DFT results

brucite Mg(OH)2 (space group P-3m1) by rev-vdW-DF2 → C33 63.0 GPa, C44 26.3 GPa, C66 57.2 GPa [expt.: C33 46.3 GPa (brucite, trigonal, single crystal, 300 K, Brillouin scattering), C44 21.7 GPa (brucite, trigonal, single crystal, 300 K, Brillouin scattering)]
Heusler Mn2VGa (space group Fm-3m) by SCAN → magnetic moment 1.1 Bohr magnetons per atom [expt.: saturation moment per atom 0.45 μB (polycrystal, 5 K, SQUID VSM magnetisation)]